In3PAs2 in I-4m2 was studied in PBEsol, where its elastic constant C44 equals 37.20 GPa, its Poisson's ratio (Hill average) equals 0.295, its Vickers hardness (empirical estimate) equals 4.216 GPa, its longitudinal speed of sound in a polycrystal equals 4.246 km/s, its transverse speed of sound in a polycrystal equals 2.289 km/s and its elastic Debye temperature equals 252.7 K.
Within SevenNet-l3i5 (machine-learned potential), Ga2CO in No. 156 is found to have an elastic constant C44 of 51.03 GPa, a Poisson's ratio (Hill average) of 0.324, a longitudinal speed of sound in a polycrystal of 6.152 km/s, a transverse speed of sound in a polycrystal of 3.142 km/s and an elastic Debye temperature of 447.8 K.
ZrWB4 in No. 187 was studied in PET-OMat-S (machine-learned potential), where its elastic constant C44 equals 187.6 GPa.
Within PET-MAD-S 1.6 (machine-learned potential), HfSiC2 in No. 186 is found to have an elastic constant C44 of 59.05 GPa.
HfPtSi in No. 216 was studied in PBE, where its elastic constant C44 equals 80.02 GPa.
Within r2SCAN, face-centered cubic silver is found to have an elastic constant C44 of 45.24 GPa, a Poisson's ratio (Hill average) of 0.369, a longitudinal speed of sound in a polycrystal of 3.712 km/s, a transverse speed of sound in a polycrystal of 1.690 km/s and an elastic Debye temperature of 219.3 K. When it is measured, the C44 is 46.1 GPa (fcc, 298 K), the Poisson's ratio is 0.37 (fcc, 298 K), the longitudinal speed of sound is 3.6 km/s (isotropic), the transverse speed of sound is 1600 m/s and the Debye temperature is 225 K (fcc, bulk value).
Mg4GeSiO8 in No. 156 was studied in SevenNet-l3i5 (machine-learned potential), where its elastic constant C44 equals 64.58 GPa.
Within PET-OMAD-S (machine-learned potential), Ru4PbSi3 in No. 146 is found to have an elastic constant C44 of 79.59 GPa, a Poisson's ratio (Hill average) of 0.315, a longitudinal speed of sound in a polycrystal of 5.294 km/s, a transverse speed of sound in a polycrystal of 2.753 km/s and an elastic Debye temperature of 376.9 K.
TiSi4C5 in No. 160 was studied in PET-OMat-S (machine-learned potential), where its elastic constant C44 equals 77.58 GPa, its Poisson's ratio (Hill average) equals 0.241, its longitudinal speed of sound in a polycrystal equals 10.32 km/s, its transverse speed of sound in a polycrystal equals 6.031 km/s and its elastic Debye temperature equals 894.1 K.
Within PET-OMat-S (machine-learned potential), MoO2Se in No. 123 is found to have an elastic constant C44 of 40.42 GPa, a Poisson's ratio (Hill average) of 0.252, a longitudinal speed of sound in a polycrystal of 6.790 km/s, a transverse speed of sound in a polycrystal of 3.913 km/s and an elastic Debye temperature of 490.9 K.
ZrSiC2 in No. 156 was studied in PET-MAD-S 1.6 (machine-learned potential) (remark: doubtful: the cell is unstable against strain in DFT), where its elastic constant C44 equals 52.32 GPa, its Poisson's ratio (Hill average) equals 0.286, its longitudinal speed of sound in a polycrystal equals 7.853 km/s, its transverse speed of sound in a polycrystal equals 4.298 km/s and its elastic Debye temperature equals 601.1 K.
Within PBEsol, Ti in Fm-3m is found to have an elastic constant C44 of 58.54 GPa, a Poisson's ratio (Hill average) of 0.355, a longitudinal speed of sound in a polycrystal of 5.868 km/s, a transverse speed of sound in a polycrystal of 2.786 km/s and an elastic Debye temperature of 364.8 K. In experiments on Ti (P63/mmc), the Poisson's ratio is 0.32 (polycrystal, 295 K), the longitudinal speed of sound is 6070 m/s, or 6.07 km/s (298 K) and the transverse speed of sound is 3.125 km/s (polycrystal, 295 K). In experiments on Ti (α, A3, P63/mmc), the Debye temperature is 415 K.
cristobalite-type boron phosphate was studied in PET-OMAD-S (machine-learned potential), where its elastic constant C44 equals 64.62 GPa, its Poisson's ratio (Hill average) equals 0.103, its longitudinal speed of sound in a polycrystal equals 7.030 km/s, its transverse speed of sound in a polycrystal equals 4.676 km/s and its elastic Debye temperature equals 690.6 K.
NiCdTi2O6 in No. 146 was studied in CHGNet 0.3.0 (machine-learned potential), where its elastic constant C44 equals 33.39 GPa, its Poisson's ratio (Hill average) equals 0.347, its longitudinal speed of sound in a polycrystal equals 5.906 km/s, its transverse speed of sound in a polycrystal equals 2.856 km/s and its elastic Debye temperature equals 426.8 K.
Within PET-OMat-S (machine-learned potential), GaVCGe in No. 156 is found to have an elastic constant C44 of 26.98 GPa, a Poisson's ratio (Hill average) of 0.385, a longitudinal speed of sound in a polycrystal of 4.896 km/s, a transverse speed of sound in a polycrystal of 2.116 km/s and an elastic Debye temperature of 284.5 K.
Within PET-OMat-S (machine-learned potential), Ga4AlAs2Sb3 in R3m is found to have an elastic constant C44 of 27.05 GPa, a Poisson's ratio (Hill average) of 0.246, a Vickers hardness (empirical estimate) of 4.555 GPa, a longitudinal speed of sound in a polycrystal of 4.259 km/s, a transverse speed of sound in a polycrystal of 2.472 km/s and an elastic Debye temperature of 270.2 K.
Within SevenNet-l3i5 (machine-learned potential), V2CoNiSi8 in R3m is found to have an elastic constant C44 of 95.40 GPa.
AgTiCo6C2 in No. 123 was studied in MACE-MPA-0 (machine-learned potential), where its elastic constant C44 equals 68.40 GPa.
MnMoPAs in No. 156 was studied in MACE-MPA-0 (machine-learned potential) (remark: not the ground state), where its elastic constant C44 equals 180.9 GPa, its Poisson's ratio (Hill average) equals 0.239, its longitudinal speed of sound in a polycrystal equals 6.243 km/s, its transverse speed of sound in a polycrystal equals 3.658 km/s and its elastic Debye temperature equals 498.5 K.
Within SevenNet-l3i5 (machine-learned potential), ordered Sn0.4375Si0.5625 in No. 160 is found to have an elastic constant C44 of 21.76 GPa.
NaCsGeH6 in No. 216 was studied in PBEsol, where its elastic constant C44 equals 14.12 GPa, its Poisson's ratio (Hill average) equals 0.273, its longitudinal speed of sound in a polycrystal equals 3.562 km/s, its transverse speed of sound in a polycrystal equals 1.991 km/s and its elastic Debye temperature equals 266.2 K.
RhCuAl2 in No. 123 was studied in SevenNet-0 (machine-learned potential) (remark: doubtful: it relaxed to a cell whose proportions differ from the given one's by over 8%), where its elastic constant C44 equals 39.10 GPa, its Poisson's ratio (Hill average) equals 0.402, its longitudinal speed of sound in a polycrystal equals 5.549 km/s, its transverse speed of sound in a polycrystal equals 2.245 km/s and its elastic Debye temperature equals 318.2 K.
Pt6PbSb in No. 123 was studied in MACE-MPA-0 (machine-learned potential), where its elastic constant C44 equals 26.50 GPa.
scandium tantalate in No. 119 was studied in MACE-MPA-0 (machine-learned potential), where its elastic constant C44 equals 40.75 GPa, its Poisson's ratio (Hill average) equals 0.349, its longitudinal speed of sound in a polycrystal equals 6.347 km/s, its transverse speed of sound in a polycrystal equals 3.058 km/s and its elastic Debye temperature equals 429.7 K.